DFT results

Q: What does MS-B86bl give for NbWMoS6 (space group P3m1) (-3% uniaxial strain along [11-20])?
A: The electronic DOS in a window of about ±0.2 eV centered on the Fermi energy is 0.278 states/eV per atom.

Q: What does evGW0@r2SCAN give for Al2S3 (space group I41md)?
A: The calculated energy gap is 5.2 eV.
Experiment gives Al2S3 (wurtzite) a band gap of 4.1 eV (298 K).

Q: What does PET-OMat-S (machine-learned potential) give for trigonal TaNb₂CN₂ (space group P3m1)?
A: The shear modulus (VRH average) is 190.1 GPa, the modulus of elasticity (Hill average) is 472.0 GPa, the c11 is 542.0 GPa, the c12 is 168.4 GPa, the c13 is 155.6 GPa and the c33 is 715.9 GPa.

Q: What does B1WC give for orthorhombic carbon diselenide (CSe₂) (space group Pnma) (under an applied pressure of 8 GPa)?
A: The calculated Eg (direct) is 1.649 eV.

Q: What does WC give for hexagonal CaSb (space group P6₃/mmc) ((0001) in-plane biaxial strain of +4.5%) (remark: doubtful: the k-mesh, or the interpolation on it, may be too coarse)?
A: The E_strained − E_unstrained is 30.95 meV/atom and the mean in-plane normal stress in the tension-positive convention is 3.148 GPa.

Task: estimate the DFT (r2SCAN) result for antiperovskite Li₃SeH (remark: doubtful).
Answer: calculated density 2.778 g/cm³, mean distance to the closest neighbouring atom 2.122 Å, lattice parameter a 3.920 Å and average distance from the Li site to its 2 nearest neighbors 1.960 Å
In the lab, it shows a = 3.974 Å (cubic antiperovskite, 300 K, powder XRD).

Q: What does AM05 give for cubic Ba₆MgPbO₂ (space group Fm3̄m)?
A: The electronic DOS in a window of about ±0.2 eV centered on the Fermi energy is 0.980 states/eV per atom.

Q: What does DFT-PBEsol give for monoclinic Mg₂Au₃Ag₄ (space group C2/m)?
A: The atomic volume is 17 Å³/atom.

Task: estimate the hybrid DFT (HSE06) result for Cu2Sb-type MnAlGe (space group P4/nmm) (+0.5% uniaxial strain along [100]).
Answer: magnetic moment per atom 1.2 Bohr magnetons per atom
In experiments on unstrained MnAlGe (Cu2Sb type, P4/nmm), the saturation moment per atom is 0.567 μB.

Q: What does DFT (LDA) give for orthorhombic carbon dioxide (CO₂) (space group Pbcn)?
A: The atomic volume is 12 Å³/atom.
Measurements on CO2 (Pa-3) find a volume of 14.82 Å³/atom (150 K, diffraction).

Q: What does DFT-PBEsol give for trigonal LaNiO₆Cl (space group P312) (remark: not the ground state)?
A: The c44 is 56.26 GPa, the largest local magnetic moment (spin contribution) is 1.501 μ_B, the Poisson's ratio (Hill) is 0.340, the isotropic aggregate VP is 6.450 km s⁻¹, the transverse acoustic velocity vT in polycrystalline form is 3.175 km s⁻¹ and the Debye temperature from elastic constants is 467.0 K.

Q: What does PET-MAD-S 1.6 (machine-learned potential) give for tetragonal ordered Hf₀.₂Zr₀.₈N (space group I4/mmm)?
A: The enthalpy of formation is -2.0 eV/atom.

Task: estimate the N12 result for tetragonal Li₄UO₅ (space group I4/m) ((001) in-plane biaxial strain of +2.25%).
Answer: E_strained − E_unstrained 3.560 meV/atom and mean in-plane normal stress in the tension-positive convention 2.928 GPa

Task: estimate the hybrid DFT (HSE06) result for BaScGeF (space group P4/nmm).
Answer: calculated energy gap 1.4 eV

Task: estimate the BEEF-vdW result for monoclinic ruthenium tetraoxide (RuO₄) (space group C2/c) ((001) in-plane biaxial strain of +1%) (remark: doubtful).
Answer: hole effective mass (harmonic mean over directions) 5.545 m0

Q: What does WC give for LuZnSn2 (space group P4/nmm)?
A: The atomic volume is 22 Å³/atom.

Task: estimate the DFT-PBEsol result for cubic gadolinium stannate (Gd₂Sn₂O₇) (space group Fd3̄m).
Answer: magnetic moment per atom 1.3 Bohr magnetons per atom

Q: What does r2SCAN+rVV10 give for cubic CoPdAs (space group F4̄3m) (remark: doubtful: it includes the strain energy of another functional's geometry)?
A: The enthalpy of formation is -0.1 eV/atom.

Task: estimate the hybrid DFT (HSE06) result for tetragonal divanadium nitride (V₂N) (space group P4₂/mnm).
Answer: enthalpy of formation -1.0 eV/atom
When V2N (P-31m) is measured, the formation enthalpy is -264.5 kJ/mol, or -0.9138 eV/atom (298 K).

Task: estimate the r2SCAN+D3(BJ) result for orthorhombic ZrSnTe₄ (space group Cmc2₁) (+1.5% axial strain in the [010] direction).
Answer: E_strained − E_unstrained 0.468 meV/atom and axial stress under uniaxial loading (tensile positive) 0.335 GPa

Task: estimate the hybrid DFT (HSE06) result for orthorhombic HgSnAs₂ (space group Pmn2₁) (remark: doubtful).
Answer: electronic DOS in a window of about ±0.4 eV centered on the Fermi energy 0.071 states/eV per atom

Q: What does hybrid DFT (HSE06) give for cubic RhAg₇ (space group Fm3̄m)?
A: The enthalpy of formation is 0.1 eV/atom.

Task: estimate the PBEsol+U result for trigonal KNiGaF₆ (space group P312).
Answer: magnetic moment per atom 0.2 Bohr magnetons per atom

Task: estimate the MACE-MPA-0+D3(BJ) (machine-learned potential) result for tetragonal YHf₂NbO₈ (space group I4̄m2) (remark: without LO-TO splitting).
Answer: highest Γ-point phonon frequency 922 cm-1

Q: What does r2SCAN-L give for orthorhombic Ta₃NiGe₂Si₂ (space group Pmm2) (remark: doubtful: it includes the strain energy of another functional's geometry)?
A: The enthalpy of formation is -0.1 eV/atom.

Q: What does SevenNet-l3i5 (machine-learned potential) give for orthorhombic Pt₂NiAl₃ (space group Ibam)?
A: The max. Γ phonon freq. (computed cell) is 311.4 cm-1 and the total energy with respect to the P4̄m2-ordered phase is 5.885 meV/atom.

Task: estimate the DFT (r2SCAN) result for orthorhombic Cr₅Co (space group Cmmm) (remark: doubtful: it includes the strain energy of another functional's geometry).
Answer: enthalpy of formation 0.1 eV/atom

Q: What does hybrid DFT (HSE06) give for Ba4SbBr5 (space group C2/m)?
A: The electron band mass is 0.73 m0.

Task: estimate the DFT (r2SCAN) result for trigonal PtAg₃Au₃In₅ (space group P3m1) (remark: doubtful: the k-mesh, or the interpolation on it, may be too coarse).
Answer: lattice parameter a 5.649 Å and lattice constant c 9.408 Å

Task: estimate the DFT (r2SCAN) result for Cu3As2O8 (space group P-1) (-2.25% uniaxial strain along [100], other dimensions held) (remark: not the ground state).
Answer: magnetic moment per atom 0.2 Bohr magnetons per atom

Q: What does DFT (LDA) give for 3R-indium(II) selenide?
A: The calculated energy gap is 0.2 eV.
Experimentally, InSe (R3m) has a band gap of 1.25 eV (γ, single crystal, 298 K, PL peak energy, exfoliated multilayer flake about 20 nm thick, photoluminescence).

Task: estimate the DFT (r2SCAN) result for tetragonal Mn₃AuN (space group P4̄m2) ((110) in-plane biaxial strain of -3%).
Answer: magnetic moment per atom 0.0 Bohr magnetons per atom